{"compound": "ZrNb3C4", "space_group": "Pmmm, no. 47", "method": "PBEsol", "remark": "without LO-TO splitting", "highest zone-center phonon [cm⁻¹]": 654}
{"compound": "1T-TiS2", "space_group": "P-3m1, no. 164", "system": "+1.2% shear, axes [1-100] and [11-20]", "method": "rVV10", "density of states within about 0.2 eV of the Fermi level [states/eV per atom]": 0.147, "energy relative to the unstrained cell [meV/atom]": 0.460, "shear stress [GPa]": 0.635}
{"compound": "NbRuIrCo", "space_group": "Pmmm, no. 47", "method": "PBEsol", "remark": "without LO-TO splitting", "highest zone-center phonon [cm⁻¹]": 212}
{"compound": "Sn2Mo2SSe7", "space_group": "P3m1", "system": "on the lattice of Ti2Mo2SSe7", "method": "rVV10", "density of states within about 0.4 eV of the Fermi level [states/eV per atom]": 0.432}
{"compound": "NaInSnF6", "space_group": "P312, no. 149", "method": "WC", "remark": "without LO-TO splitting", "highest zone-center phonon [cm⁻¹]": 501}
{"compound": "CsCaP", "space_group": "P4/nmm, no. 129", "system": "at 2 gigapascals", "method": "r2SCAN", "lowest optical phonon at the zone centre (negative if imaginary) [cm⁻¹]": 56.24, "mean electronic relative permittivity": 5.366, "long-wavelength refractive index (mean over directions)": 2.317, "birefringence (extraordinary less ordinary index)": -0.001}
{"compound": "Rb2CdZnAs2", "space_group": "P-6m2", "method": "PBEsol", "bulk modulus [GPa]": 30}
{"compound": "Be2Cd3STe4", "space_group": "Imm2, no. 44", "system": "at 2 gigapascals", "method": "TASK", "theoretical band gap [eV]": 2.24}
{"compound": "Li2MgGeSe4", "space_group": "I-4, no. 82", "method": "PET-OMat-S+D3(BJ) (machine-learned potential)", "formation energy [eV per atom]": -0.91}
{"compound": "LaCuSnS3", "space_group": "P21/m, no. 11", "system": "(001)-plane biaxial strain: +1%", "method": "AM05", "theoretical band gap [eV]": 1.23}
{"compound": "SrB2Se4", "space_group": "Cccm", "method": "PBEsol", "formation energy [eV per atom]": -0.70}
{"compound": "GaAlN2", "space_group": "P4/mmm, no. 123", "system": "(100)-plane biaxial strain: -1%", "method": "PBEsol on HSE06 bands + SOC", "electron mobility at 300 K (mean over directions) [cm²/(V s)]": 1060, "electron mobility at 300 K (in the strained plane, on average) [cm²/(V s)]": 1116, "electron mobility at 300 K (normal to the strained plane) [cm²/(V s)]": 950.0, "hole mobility at 300 K (mean over directions) [cm²/(V s)]": 80.58, "hole mobility at 300 K (in the strained plane, on average) [cm²/(V s)]": 101.1, "hole mobility at 300 K (normal to the strained plane) [cm²/(V s)]": 39.50, "experimental value": "Al0.5Ga0.5N (alloy, P63mc): electron mobility = 33.6 cm²/(V s) (film, doped, 1.4e+18 carriers per cm³, 295 K, Hall mobility, van der Pauw Hall effect); Al0.5Ga0.5N (alloy, wurtzite, P63mc): hole mobility = 2.7 cm²/(V s) (film, 2.2e+17 carriers per cm³, p-type, Mg-doped, on AlN/sapphire template)"}
{"compound": "MgCd2HgS4", "space_group": "P3m1, no. 156", "method": "PBEsol", "theoretical band gap [eV]": 0.73}
{"compound": "Nb4Ni4SiGe3", "space_group": "I4mm, no. 107", "system": "-0.75% uniaxial strain parallel to [110]", "method": "SevenNet-0 (machine-learned potential)", "energy relative to the unstrained cell [meV/atom]": 0.143, "uniaxial stress, positive in tension [GPa]": -0.422}
{"compound": "Mg3BeP2N6", "space_group": "P1, no. 1", "method": "PBEsol", "volume [Å³ per atom]": 10.0}
{"compound": "B2AlP2As", "space_group": "I-4m2, no. 119", "method": "MN15-L", "hole mass (harmonic mean over directions) [m_e]": 0.315}
{"compound": "Rb7LiO4", "space_group": "P-43m", "method": "DD-RSH-CAM", "theoretical band gap [eV]": 4.02}
{"compound": "AlSe", "space_group": "P63/mmc, no. 194", "method": "LDA", "volume [Å³ per atom]": 19.9}
{"compound": "MgPb2Br5Cl", "space_group": "Cm, no. 8", "method": "DD-r2SCANH", "theoretical smallest direct gap [eV]": 5.204}
{"compound": "KLiSe", "space_group": "P4/nmm, no. 129", "method": "HSE06", "theoretical smallest direct gap [eV]": 3.699}
{"compound": "PtAgCu", "space_group": "I4mm, no. 107", "method": "AM05", "density of states within about 0.2 eV of the Fermi level [states/eV per atom]": 0.388, "Drude plasma energy (mean over directions) [eV]": 7.057, "Drude plasma energy (in the basal plane) [eV]": 7.436, "Drude plasma energy (along c) [eV]": 6.230, "resistivity times mean free path, ρλ (mean over directions) [10⁻¹⁶ Ω m²]": 8.486, "resistivity times mean free path, ρλ (in the basal plane) [10⁻¹⁶ Ω m²]": 7.443}
{"compound": "NaCuS", "space_group": "P63/mmc, no. 194", "method": "vdW-DF-cx", "remark": "without LO-TO splitting", "highest zone-center phonon [cm⁻¹]": 286}
{"compound": "Ca2Si3O8", "space_group": "C2/m, no. 12", "method": "rigid-ion Morse (force field)", "remark": "doubtful: it relaxed to a cell whose proportions differ from the given one's by over 8%; without LO-TO splitting", "highest zone-center phonon [cm⁻¹]": 955}
{"compound": "CsNaSe", "space_group": "P4/nmm, no. 129", "method": "GAM", "static dielectric constant": 10.1}